Calculated properties

red copper oxide (Cu2O) in Pn-3m, (111)-oriented surface, slab thickness = 4.9 Å
functional: DFT (PBE)
computed smallest direct gap: 0.814 eV
expt.: bulk Cu2O (Pn-3m): band gap 2.17 eV (0 K)

orthorhombic germanium(II) selenide, ultrathin sheet, layer count 3
functional: rev-vdW-DF2
computed smallest direct gap: 0.927 eV
expt.: GeSe (Pnma): smallest direct gap 1.52 eV (nanostructure, 4 layers, diffuse reflectance)

rock-salt lanthanum monoselenide(001) surface in Fm-3m, slab thickness = 18.3 Å
functional: PBE+D4
computed band gap: 0.00 eV
expt.: bulk LaSe (NaCl type, Fm-3m): band gap 0 eV (a metal, no gap)

CaZn2AsSb in P3m1, (11-20) surface, 4.3 Å film
functional: DFT (r2SCAN)
ionization potential: 4.77 eV

Al4PN3 in P-43m, neutral point defect Al_i, 32-atom simulation cell
functional: DFT (PBEsol)
largest shift of a host atom: 1.282 Å

HfPtSe3Te in Pm, sheet, 1 layer
functional: r²SCAN+D3(BJ)
cleavage energy: 0.41 J/m2

Ge3Si in P63mc
functional: DFT (LDA)
volume: 21.5 Å³/atom

GaAlPSb in R3m
functional: DFT (LDA)
remark: doubtful
density of states within about 0.2 eV of the Fermi level: 0.036 states/eV per atom

MoAs2 in I4/mmm
functional: DFT (PBE)
density of states within about 0.2 eV of the Fermi level: 0.683 states/eV per atom
mean Fermi velocity: 5.580 10⁵ m/s

YSc4N5(110) surface in I4/mmm, slab thickness = 6.9 Å
functional: PW91
electron affinity: 2.96 eV

TlF-I in P4/nmm, sheet, 1 layer
functional: rev-vdW-DF2
hole mass (harmonic mean over directions): 1.055 m_e

MoGeSi in I4mm, neutral point defect Ge_Mo, 27-atom simulation cell
functional: DFT (LDA)
density of states within about 0.4 eV of the Fermi level: 0.284 states/eV per atom

Si2CGe(100) surface in Pmn21, slab thickness = 8.6 Å
functional: WC
electron affinity: 4.36 eV

GeSi2N4 in Fd-3m
functional: SCAN
formation energy: -0.86 eV/atom

Li4MnFe3As4O16 in Pm
functional: CHGNet 0.3.0 (machine-learned potential)
remark: not the ground state
transverse speed of sound in a polycrystal: 2.338 km/s
elastic Debye temperature: 343.2 K

Zn3CdTe3Se in R3m
functional: DFT (PBEsol)
hole mass (harmonic mean over directions): 0.180 m_e
energy of mixing from Zn3CdTe4 and Zn3CdSe4 in the P-43m structure: 14.07 meV/atom

ditantalum pentoxide (Ta2O5) in Cmmm, (010)-oriented surface, slab thickness = 13.0 Å
functional: DFT (PBEsol)
electron affinity: 4.72 eV
expt.: Ta2O5 (phase not stated): electron affinity 3.3 eV

BiSb3O4Br4, point defect Si_Sb (site 2 of 2) in a sheet, site fraction 1/6
functional: DFT (r2SCAN)
computed widest gap near the Fermi level: 1.759 eV
computed gap between filled and empty levels: 0.000 eV

Hf3Co2Ge3 in Cmcm
functional: DFT (PBEsol)
volume: 15.6 Å³/atom

SrHg in Pm-3m, point defect In_Hg, site fraction 1/16
functional: DFT (PBE)
density of states within about 0.4 eV of the Fermi level: 0.693 states/eV per atom

InAlO3 in R3m
functional: PBE+D3(BJ)
lattice constant a: 3.257 Å
lattice constant c: 18.05 Å

HfTaB2(110) surface in P4/mmm, slab thickness = 4.7 Å
functional: DFT (LDA)
remark: doubtful: it includes the strain energy of another functional's geometry
surface energy: 2.69 J/m2

columbium carbide (NbC) in I4/mmm, point defect Ti_Nb, doped at 1 in 16, biaxially strained by +0.75% in the (001) plane
functional: DFT (PBE)
lattice constant a: 3.189 Å
lattice constant c: 4.453 Å
mean distance from the doped site to its 6 nearest neighbours: 2.223 Å
change in volume per atom: -0.311 %

TiSi3O8 in Immm
functional: DFT (r2SCAN)
formation energy: -2.95 eV/atom